Computed values

formula  space group  case  method  remark  result  expt.
Mg2In2TeS4  P-3m1, #164  -  r²SCAN+rVV10  -  free path beyond which half of the heat is carried at 300 K by the Boltzmann equation in r2SCAN 45.1 nm; share of the heat-carrying phonons' scattering that is by four-phonon collisions at 300 K by the Boltzmann equation in r2SCAN 8.8 %  -
Li2HgSiO4  I-42m  -  r2SCAN meta-GGA  -  lattice thermal conductivity in its best direction at 300 K by the Boltzmann equation in r2SCAN 4.77 W/(m K)  -
Re3Os13 (111)  Amm2, #38  -  r2SCAN meta-GGA  -  surface energy 2.82 J/m2  -
PrNi  Cmcm  -  r2SCAN meta-GGA  4f moments left out  magnetic moment 0.00 μB/atom  saturation moment per atom = 1.13 μB (bulk magnetization)
KTbTe4 (111)  P4/nbm, #125  -  DFT (PBEsol)  -  surface energy 0.40 J/m2  -
barium magnesium fluoride  Cmc21, #36  -  G0W0@r²SCAN (with r²SCAN's spin-orbit coupling added)  -  calculated least direct gap by G0W0 with spin-orbit coupling 11.55 eV; calculated excess of the least direct gap over the band gap by G0W0 with spin-orbit coupling 0.00 eV  -
SrTi5O11  P21/c, #14  -  r²SCANh, of the electrons alone, at long wavelengths  -  birefringence 0.064; refractive index 2.237  -
RbAg3Al2  Cmcm  (110) surface, another cut  r2SCAN meta-GGA  -  surface energy 0.68 J/m2  -
Mn2CoAl2B2 (150)  Cmmm, #65  -  r2SCAN meta-GGA  -  surface energy 2.42 J/m2  -
Tl2Cr3Te6  C2/m  -  r2SCAN meta-GGA  -  formation energy -0.43 eV/atom  -
Ba3Lu4O9  R3, #146  -  r²SCAN+rVV10  -  shear modulus 59 GPa; Young's modulus 152 GPa  -
ThRhSi3  I4mm, #107  -  r2SCAN meta-GGA  -  magnetic moment 0.00 μB/atom  -
Y3Sb2Te (10-12)  P-3m1, #164  -  r2SCAN meta-GGA  -  surface energy 0.56 J/m2  -
CaLa2S4  I-42d  -  r²SCAN+rVV10  -  bulk modulus 71 GPa  -
NbReSi  Ima2  -  r²SCAN, for the best-conducting or the mean polarisation  above a zero of ε1 at 0.13 eV that is too damped to count  energy of the lowest plasmon for the best-conducting or the mean polarisation 22.83 eV  -
La5InTe4  I4/m, #87  -  r²SCAN+rVV10  -  bulk modulus 56 GPa  -
layered perovskite distrontium ruthenate  I4/mmm, #139  -  revTPSS  -  volume 13.6 Å³/atom  volume = 13.60 Å³/atom (diffraction)
CoIr  P-6m2, #187  -  r2SCAN meta-GGA  -  volume 12.9 Å³/atom  -
Hg2ReO5  P-1, #2  -  G0W0@r²SCAN (with r²SCAN's spin-orbit coupling added)  -  calculated least direct gap by G0W0 with spin-orbit coupling 3.13 eV; calculated excess of the least direct gap over the band gap by G0W0 with spin-orbit coupling 0.21 eV  -
LiYGe  P-62m, #189  -  r²SCAN, with independent particles  -  film's extinction coefficient k at 248 nm 1.85; film's refractive index n at 248 nm 1.65  -
Ti(SeO3)2  P21/c, #14  -  r2SCAN meta-GGA  -  shear modulus 19 GPa; Young's modulus 46 GPa  -
V8O15  P-1, #2  -  r²SCAN+U  -  magnetic moment 0.43 μB/atom  -
ZnHfN2 (320)  Pna21, #33  -  r2SCAN meta-GGA  may be polar  surface energy 1.96 J/m2  -
LaTh4N5  I4/m, #87  -  optB86b-vdW  -  calculated band gap 0.00 eV  -
Rh4Sn3As  R3, #146  -  r2SCAN meta-GGA  -  shear modulus 42 GPa; Young's modulus 110 GPa  -
Ca2PtAg  P21/m, #11  -  r2SCAN meta-GGA  -  bulk modulus 53 GPa  -
NiZr2N2  I4/mmm  -  DFT (PBEsol)  -  volume 11.8 Å³/atom  -
Sc3AgS (103)  Pnma, #62  -  r2SCAN meta-GGA  -  surface energy 1.26 J/m2  -
cadmium oxide  Pm-3m, #221  -  HSE06 with spin-orbit coupling  -  inversion energy by HSE06 (negative if inverted) 0.82 eV; band gap by HSE06 with spin-orbit coupling 0.00 eV; topological band gap by HSE06 0.00 eV  -
Sc2BiS  R-3m  -  r2SCAN meta-GGA  -  bulk modulus 80 GPa  -
Y6RuO12  R-3, #148  -  Boltzmann equation in r²SCAN  without scattering by electrons or spins  ratio of the best direction's lattice thermal conductivity to the worst's at 300 K by the Boltzmann equation in r2SCAN 1.25; lattice thermal conductivity in its worst direction at 300 K by the Boltzmann equation in r2SCAN 3.01 W/(m K); mean lattice thermal conductivity in r2SCAN at 300 K 3.25 W/(m K)  -
lithium zinc thiophosphate  I-4, #82  -  perturbation theory (r²SCAN)  -  electronic permittivity, as AMSET was given it 4.6  -